{"compound": "GaB2P3", "space_group": "I-4m2", "method": "PBE", "hole mass (harmonic mean over directions) [m_e]": 0.261}
{"compound": "WNiO4", "space_group": "P2/c", "system": "(001)-plane biaxial strain: +1.5%, cell clamped out of plane", "method": "r2SCAN", "hole mass (harmonic mean over directions) [m_e]": 2.366, "largest spin moment on one atom [μB]": 1.680, "energy relative to the unstrained cell [meV/atom]": 5.104, "mean in-plane stress, positive in tension [GPa]": 5.387, "observed": "WNiO4 (P2/c): ordered moment 2.25 μB (for Ni, by neutron diffraction, on a single crystal)"}